{"formula": "trigonal HfZrS2Se2", "sg": "P3m1", "case": "+2.4% biaxial strain in the (0001) plane", "xc": "GLLB-SC", "calculated bandgap energy [eV]": 1.39}
{"formula": "hexagonal La2O2S", "case": "+2.25% shear strain between [11-20] and [1-100]", "xc": "LAK", "calculated bandgap energy [eV]": 3.53}
{"formula": "Ga2AlN3", "sg": "R3", "xc": "r2SCAN", "calculated bandgap energy [eV]": 3.07, "experiment": "Ga2AlN3 (alloy, P63mc): band gap = 4.09 eV (film, photoluminescence peak)"}
{"formula": "orthorhombic TaSi3Ge4", "sg": "Amm2", "xc": "GFN1-xTB (tight binding)", "calculated bandgap energy [eV]": 0.00}
{"formula": "trigonal KZnLaH6", "sg": "P3m1", "xc": "r²SCAN+D3(BJ)-ATM", "calculated bandgap energy [eV]": 1.93}
{"formula": "MoSTe", "sg": "R3m", "case": "-1.5% biaxial strain in the (0001) plane", "xc": "PBE+rVV10L", "calculated bandgap energy [eV]": 0.55}
{"formula": "B1 CsI", "case": "+3% biaxial strain in the (001) plane", "xc": "GW (G₀W₀@PBE)", "calculated bandgap energy [eV]": 5.84, "experiment": "unstrained CsI (Pm-3m): band gap = 6.4 eV"}
{"formula": "monoclinic CdNiCl4", "sg": "C2/m", "case": "+2.4% uniaxial strain along [010], other dimensions held", "xc": "r²SCAN+rVV10", "calculated bandgap energy [eV]": 2.47}
{"formula": "beta-NaFeO2-type MgSiN2", "xc": "PBE0", "calculated bandgap energy [eV]": 6.27, "experiment": "band gap = 5.6 eV (wurtzite-type superstructure, orthorhombic, powder, X-ray absorption and emission spectroscopy)"}
{"formula": "monoclinic HfZr7N8", "sg": "C2/m", "case": "-1.5% biaxial strain in the (001) plane", "xc": "PBEsol", "calculated bandgap energy [eV]": 0.00}
{"formula": "trigonal W2Mo2S3Se5", "sg": "P3m1", "case": "+0.8% biaxial strain in the (0001) plane", "xc": "GFN1-xTB (tight binding)", "calculated bandgap energy [eV]": 0.31}
{"formula": "rhombohedral K4ZnP2", "sg": "R-3m", "xc": "HSE06@PBE", "calculated bandgap energy [eV]": 1.68}
{"formula": "LaSO", "sg": "Cmce", "case": "-2.25% biaxial strain in the (001) plane", "xc": "r2SCAN", "calculated bandgap energy [eV]": 1.94, "experiment": "unstrained LaSO (Cmce): band gap = 2.56 eV (powder, diffuse reflectance)"}
{"formula": "orthorhombic LiTaO3", "sg": "Pnma", "xc": "r2SCAN", "calculated bandgap energy [eV]": 3.09, "experiment": "LiTaO3 (R3c): band gap = 4.53 eV (powder, diffuse reflectance)"}
{"formula": "CdZnCl4", "sg": "C2/m", "case": "+1.5% shear strain between [010] and [001]", "xc": "HSE06@PBE", "calculated bandgap energy [eV]": 4.98}
{"formula": "WMoO6", "case": "sheet", "xc": "HSE06@PBE", "calculated bandgap energy [eV]": 2.85}
{"formula": "orthorhombic LaFe2AsN", "sg": "Cmcm", "case": "-1% biaxial strain in the (100) plane", "xc": "PBEsol", "calculated bandgap energy [eV]": 0.00}
{"formula": "tetragonal Ba2HfPbO6", "sg": "P4/mmm", "xc": "HSE06@PBE", "calculated bandgap energy [eV]": 1.80}
{"formula": "rhombohedral Nb2MnCoSb2", "sg": "R3m", "case": "+3% uniaxial strain along [11-20]", "xc": "PBEsol", "calculated bandgap energy [eV]": 0.26}
{"formula": "CrCuSeTe", "sg": "P3m1", "case": "+1.6% uniaxial strain along [0001], other dimensions held", "xc": "LDA", "calculated bandgap energy [eV]": 0.00}
{"formula": "rhombohedral Li2TaNbO6", "sg": "R3", "xc": "r2SCAN", "calculated bandgap energy [eV]": 4.02}
{"formula": "hexagonal W3MoS8", "sg": "P-6m2", "case": "+2.4% shear strain between [0001] and [11-20]", "xc": "HSE06@PBE", "calculated bandgap energy [eV]": 1.44, "experiment": "Mo0.25W0.75S2 (alloy, P63/mmc): optical gap = 1.9 eV (1 layer, reflectance contrast at room temperature)"}
{"formula": "LaScNb2O8", "sg": "I-4", "xc": "mBJ", "calculated bandgap energy [eV]": 4.23}
{"formula": "fct FePt", "xc": "LDA (VWN)", "calculated bandgap energy [eV]": 0.00}